Q: What does GGA-PBE give for Hf3Na2Cl8 [R-3m]?
A: The atomic volume is 22.7 Å3/atom.

Task: estimate the SevenNet-0 (machine-learned potential) result for In2GaAlSe6 [R3].
Answer: atomic volume 24.2 Å3/atom

Q: What does GGA-PBE give for Ca2PbHf3O9 [P4/mmm]?
A: The atomic volume is 14.0 Å3/atom.

Q: What does MACE-MPA-0 (machine-learned potential) give for TiSiC2 [P3m1] (-0.8% strain applied along the [1-100] axis)?
A: The atomic volume is 11.9 Å3/atom.

Q: What does GFN1-xTB (tight binding) give for rock-salt TiN [Fm-3m]?
A: The atomic volume is 9.2 Å3/atom.
As measured, it has a volume of 9.51 Å³/atom (diffraction).

Q: What does GGA-PBE give for CuPb2TeO6 [Fm-3m]?
A: The atomic volume is 13.6 Å3/atom.

Q: What does GGA-PBEsol give for Mo4InSe8 [F-43m]?
A: The atomic volume is 20.8 Å3/atom.

Task: estimate the PBE+D3(BJ) result for rock-salt barium telluride [Fm-3m] (-3% strain applied along the [111] axis).
Answer: atomic volume 42.0 Å3/atom
As measured, unstrained BaTe (Fm-3m) has a volume of 42.62 Å³/atom (diffraction).

Q: What does PET-OMAD-S (machine-learned potential) give for hexagonal copper(II) selenide (+1% strain applied along the [0001] axis)?
A: The atomic volume is 19.5 Å3/atom.
In experiments on unstrained CuSe (P63/mmc), the volume is 19.31 Å³/atom (diffraction).

Task: estimate the GGA-PBEsol result for SiCO4 [P6_3mc].
Answer: atomic volume 13.5 Å3/atom

Task: estimate the rev-vdW-DF2 result for SnHfO4 [Cmmm] (+3% strain applied along the [100] axis).
Answer: atomic volume 12.9 Å3/atom

Task: estimate the PET-OMAD-S (machine-learned potential) result for AlGa3In2As6 [P1] (+1.2% (001) biaxial strain).
Answer: atomic volume 24.9 Å3/atom

Task: estimate the GGA-PBE result for ZrGeO4 [Cmmm].
Answer: atomic volume 11.4 Å3/atom
In experiments on ZrGeO4 (I41/a), the volume is 10.41 Å³/atom (diffraction).

Q: What does GGA-PBEsol give for Si4C3Ge [Cm] (-2% strain applied along the [001] axis)?
A: The atomic volume is 12.3 Å3/atom.

Task: estimate the GGA-PBEsol result for NbRu [R-3m].
Answer: atomic volume 15.5 Å3/atom
As measured, NbRu (P4/mmm) has a volume of 15.88 Å³/atom (diffraction).

Task: estimate the rev-vdW-DF2 result for WMo3Te8 [Imm2] (-1.5% uniaxial strain along [100]).
Answer: atomic volume 25.1 Å3/atom

Task: estimate the PET-OMAD-S (machine-learned potential) result for Ti4O5 [I4/m].
Answer: atomic volume 9.8 Å3/atom

Task: estimate the SevenNet-l3i5 (machine-learned potential) result for 2H-CuGaO2 [P6_3/mmc] (at 3 GPa).
Answer: atomic volume 11.1 Å3/atom
When CuGaO2 (R-3m) at ambient pressure is measured, the volume is 11.32 Å³/atom (diffraction).

Q: What does GGA-PBEsol give for Ta2Hg2O7 [Fd-3m]?
A: The atomic volume is 13.0 Å3/atom.

Task: estimate the optB88-vdW result for Cd2STe [R3m] (at 1.5 GPa).
Answer: atomic volume 29.7 Å3/atom

Q: What does GGA-PBEsol give for Sc3BSn [Pm-3m]?
A: The atomic volume is 19.5 Å3/atom.
In the lab, it shows a volume of 19.10 Å³/atom (diffraction).

Task: estimate the DFT-LDA result for InAgSSe [Cc].
Answer: atomic volume 25.1 Å3/atom

Q: What does r²SCAN give for alpha-titanium?
A: The atomic volume is 17.3 Å3/atom.
Measurements on Ti (P63/mmc) find a volume of 17.64 Å³/atom (diffraction).

Task: estimate the GGA-PBEsol result for CuAu-type GaInP2 (+1.5% strain applied along the [110] axis).
Answer: atomic volume 22.7 Å3/atom